Simulation summary

Within DFT (r2SCAN), Sn3SiO8 (R-3) (+3% uniaxial strain along [11-20], other dimensions held) is found to have a mean nearest-neighbour (NN) spacing of 1.921 angstrom, a shortest Sn nearest-neighbour distance of 2.015 angstrom and a largest Sn–ligand distance in the first coordination shell of 2.206 angstrom.
Within SevenNet-0 (machine-learned potential), cubic GeTe is found to have a volume per atom of 27.1 Å3/atom. Measurements on GeTe (Fm-3m) find a volume of 26.81 Å³/atom (diffraction).
Within MACE-MPA-0 (machine-learned potential), ScBPAs (R3m, No. 160) is found to have an elastic stiffness c11 of 80.76 GPa, an elastic stiffness c12 of 25.98 GPa, an elastic stiffness c13 of 32.18 GPa, an elastic stiffness c33 of 188.7 GPa and an elastic stiffness c44 of -11.05 GPa.
B1 CsCl was studied in DFT-LDA (remark: without LO-TO splitting), where its highest-frequency Γ mode without LO–TO splitting equals 114 1/cm. In the lab, CsCl (Pm-3m) shows a highest zone-centre phonon of 101 cm⁻¹ (film, far-infrared transmission).
WMoO6 (Pmm2) was studied in hybrid DFT (HSE06), where its calculated band gap equals 1.21 eV.
Within PET-MAD-S 1.6+D3(BJ) (machine-learned potential), Ga₃PAs₂ (P3m1, No. 156) (in the In₃PAs₂ lattice) is found to have a GH of 32.97 GPa, a Young's modulus (Voigt–Reuss–Hill average) of 68.72 GPa, an elastic stiffness c11 of 70.86 GPa, an elastic stiffness c12 of 3.67 GPa, an elastic stiffness c13 of 0.52 GPa and an elastic stiffness c33 of 74.09 GPa.
Within MACE-MPA-0 (machine-learned potential), BaCaO₂ (R3̄m, No. 166) is found to have a heat of formation of -2.14 eV per atom.
InP (+3% equibiaxial strain in (001), other strain components zero) was studied in DFT (PBEsol) (remark: without LO-TO splitting), where its highest-frequency Γ mode without LO–TO splitting equals 276 1/cm. Measurements on unstrained InP (zinc blende (B3), F-43m) find a highest zone-centre phonon of 306.9 cm⁻¹ (confocal micro-Raman).
Mg₂AuIn (Pmm2, No. 25) (+2% biaxial strain parallel to (010)) was studied in DFT (PBE), where its electronic DOS in a window of about ±0.2 eV centered on the Fermi energy equals 0.346 states/eV per atom, its average vF equals 9.961 10⁵ m/s and its ⟨σ∥⟩ (tension positive) equals 1.413 GPa.
Within Vashishta (force field), wurtzite SiC (-0.75% biaxial strain parallel to (0001)) is found to have an E_strain of 1.655 meV per atom and a ⟨σ∥⟩ (tension positive) of -3.523 GPa.
ScTaO₄ (P2₁, No. 4) was studied in DFT (PBE), where its calculated band gap equals 3.26 eV.
CdSnO₂ (P4/nmm, No. 129) (in the MgSnO₂ lattice) was studied in r2SCAN+D3(BJ), where its hole effective mass (harmonic mean over directions) equals 0.365 m₀.
Within PBE+D3(BJ), MoSTe (R3m, No. 160) is found to have a calculated band gap of 0.36 eV.
VMo3N4 (P-3m1) was studied in DFT-LDA, where its electronic DOS in a window of about ±0.2 eV centered on the Fermi energy equals 0.433 states/eV per atom.
LaKO2 (P63/mmc) was studied in HSE06@PBE, where its calculated smallest valence-to-conduction band gap at the same k-point equals 2.746 eV.
GaAlSbBi (P3m1, No. 156) was studied in DFT (PBE) (remark: doubtful), where its GH equals 22.61 GPa, its Young's modulus (Voigt–Reuss–Hill average) equals 57.36 GPa, its elastic stiffness c11 equals 73.25 GPa, its elastic stiffness c12 equals 31.36 GPa, its elastic stiffness c13 equals 18.02 GPa and its elastic stiffness c33 equals 90.02 GPa.